First-principles data

DFT-HSE06 gives CoGeTe (P2_1/c, No. 14) a calculated direct band gap of 0.99 eV. As measured, CoGeTe (orthorhombic, Pbca) has a band gap of 0.6 eV (approximate).
r2SCAN+U gives MnAlCrO4 (Imma, No. 74) an enthalpy of formation of -2.7 eV atom⁻¹.
DFT-r2SCAN predicts that MgPtH6 (R-3, No. 148) has an enthalpy of formation of -0.2 eV atom⁻¹.
DFT-r2SCAN gives BaMgMnBi2 (P-3m1) an enthalpy of formation of -0.6 eV atom⁻¹.
DFT-r2SCAN predicts that SmB3O6 (C2, No. 5) has a density of 4.20 g/cm3.
DFT-r2SCAN predicts that MgRu2O6 (P4_2/mnm, No. 136) has a density of 5.60 g/cm3, an energy above the lowest-energy combination of other phases of -67 meV/atom and a crystal binding energy relative to isolated atoms of 5.01 eV atom⁻¹.
DFT-HSE06 predicts that Cd2TeI2 (P3m1, No. 156) has a calculated bandgap energy of 1.3 eV.
DFT-r2SCAN predicts that AgMgO2 (P4_2/mmc, No. 131) has a net magnetic moment μ of 0.0 Bohr magnetons per atom.
DFT-HSE06 predicts that NaSrLaH6 (P3) has a calculated direct band gap of 4.55 eV.
r2SCAN+rVV10 predicts that PbHfO3 (Pnma) has an enthalpy of formation of -2.7 eV atom⁻¹.
DFT-HSE06 gives BiSbTeSe2 (R3m) a calculated bandgap energy of 1.0 eV. In experiments on BiSbTeSe2 (tetradymite solid solution, R-3m), the band gap is 0.3 eV (77 K, scanning tunneling spectroscopy).
DFT-r2SCAN predicts that TiMo (Fd-3m) has an atomic volume of 16 Å^3/atom.
DFT-r2SCAN predicts that Na4Ir5Pd3B8 (P2, No. 3) has a net magnetic moment μ of 0.0 Bohr magnetons per atom.
DFT-HSE06 predicts that CrZrF6 (I4/mmm, No. 139) has a calculated bandgap energy of 3.7 eV.
DFT-HSE06 predicts that Cs4PbSnBi4 (I222, No. 23) has a calculated direct band gap of 0.83 eV, a density of 5.46 g/cm3 and an energy above the lowest-energy combination of other phases of 39 meV/atom.
vdW-DF3-opt2 gives SrI2 (P21/c) a net magnetic moment μ of 0.0 Bohr magnetons per atom.